Simulation summary

Calculations on tetragonal NbMoVCrC₂ (P4mm) with LAK yield a density of electronic states g(E) within roughly 0.2 eV on either side of the Fermi level of 0.532 states/eV per atom. Calculations on rhombohedral InGa₅Sb₆ (R3) (+2% isotropic strain within the (0001) plane) with PBEsol yield a V/N of 30.4 Å³ per atom. Calculations on rhombohedral CdAlPSe (R3m) with TASK yield a theoretical lowest direct bandgap of 2.893 eV. Calculations on orthorhombic Sr₄SiGeO₈ (F222) (shear strain of +0.75% between the [100] and [001] directions) with PBEsol yield a total energy per atom referenced to zero strain of 0.074 meV per atom and a shear component of the stress tensor of 0.206 GPa. With r2SCAN, we obtain for TiPt4Al (Cmmm) (+2% biaxial strain in the (001) plane) a V/N of 15.2 Å³ per atom. Calculations on trigonal ZrTa₅C₆ (P3̄m1) with PBEsol yield a theoretical VBM–CBM gap of 0.00 eV. Calculations on rhombohedral SrRh₂Zn (R3̄m) with optPBE-vdW yield an elastic stiffness c13 of 14.78 GPa, an elastic stiffness c33 of 108.5 GPa, an elastic stiffness c44 of 8.86 GPa, a free-carrier plasma energy averaged over all directions of 2.279 eV, a bare in-plane plasma frequency ωp,ab of 2.675 eV and a c-axis unscreened plasma energy of 1.126 eV. With r2SCAN, we obtain for Li3NbS3Te (R3m) (-2% biaxial strain in the (0001) plane) an a of 8.847 Å, a cell length c of 10.26 Å, a ρ of 2.418 g cm⁻³, a mean NN distance of 2.390 Å, a distance from tellurium to the closest atom in its first coordination shell of 2.617 Å and a longest Te–neighbour distance in the first coordination sphere of 2.877 Å. Calculations on trigonal TiMoSi₃C₅ (P3m1) (+1% isotropic strain within the (0001) plane) with LDA+SOC yield a density of electronic states g(E) within roughly 0.2 eV on either side of the Fermi level of 0.327 states/eV per atom. With DD-RSH-CAM, we obtain for orthorhombic InTaO₄ (Cmmm) (+1.5% isotropic strain within the (001) plane) a theoretical VBM–CBM gap of 4.99 eV. Calculations on wurtzite CdTe (P6₃mc) (+2% isotropic strain within the (112̄0) plane) with TASK yield a theoretical VBM–CBM gap of 1.75 eV. Experiment gives CdTe (wurtzite, P63mc) a band gap of 1.53 eV (nanostructure, micro-photoluminescence). Calculations on trigonal SrMgCu₂Si₂ (P3̄m1) with PET-OMAD-S (machine-learned potential) yield a ΔHf of -0.32 eV atom⁻¹. With LDA, we obtain for B2 PdAl (+2.4% isotropic strain within the (001) plane) (remark: doubtful: the k-mesh, or the interpolation on it, may be too coarse) a total energy per atom referenced to zero strain of 5.637 meV per atom and an avg. in-plane stress (+ = tension) of 3.688 GPa. Calculations on HfZr2S2Se2Te2 (Cm) with HLE17 yield a density of electronic states g(E) within roughly 0.2 eV on either side of the Fermi level of 0.108 states/eV per atom. With PET-OMAD-S+D3(BJ) (machine-learned potential), we obtain for AgCuCdGeSeS3 (P1) a ΔHf of -0.38 eV atom⁻¹. With PBEsol, we obtain for rhombohedral Ba₂OsBiO₆ (R3̄) (remark: not the ground state) a largest local magnetic moment (spin contribution) of 1.501 Bohr magnetons. Calculations on Sn2TaSe4Te2 (C2/m) with rVV10 yield a density of electronic states g(E) within roughly 0.2 eV on either side of the Fermi level of 0.504 states/eV per atom. With LDA, we obtain for rhombohedral Mg₃Sc₂ (R3̄m) a density of electronic states g(E) within roughly 0.2 eV on either side of the Fermi level of 1.107 states/eV per atom. With GW (G₀W₀@r2SCAN), we obtain for K4Pd2S5O (Cm) a theoretical VBM–CBM gap of 1.50 eV. Calculations on Ir4Ga4AlB (C2/m) with PBEsol yield a V/N of 14.4 Å³ per atom. Calculations on orthorhombic Sr₂Pd₂FeRuGe₄ (C222) with r2SCAN (remark: doubtful) yield a ΔHf of -0.56 eV atom⁻¹. With r2SCAN, we obtain for tetragonal Mg₂CdZnTe₄ (P4̄m2) (+1% isotropic strain within the (110) plane) a strain component in the direction normal to (110) of -1.300 %. Calculations on tetragonal Zr₂CN (I4₁/amd) (keeping the Ti₂CN lattice) with HSE06 yield a theoretical VBM–CBM gap of 0.00 eV. Calculations on chalcopyrite CdSnP2 (I-42d) (+4.5% shear strain between [001] and [100]) with r2SCAN yield a total energy per atom referenced to zero strain of 6.947 meV per atom and a shear component of the stress tensor of 1.938 GPa.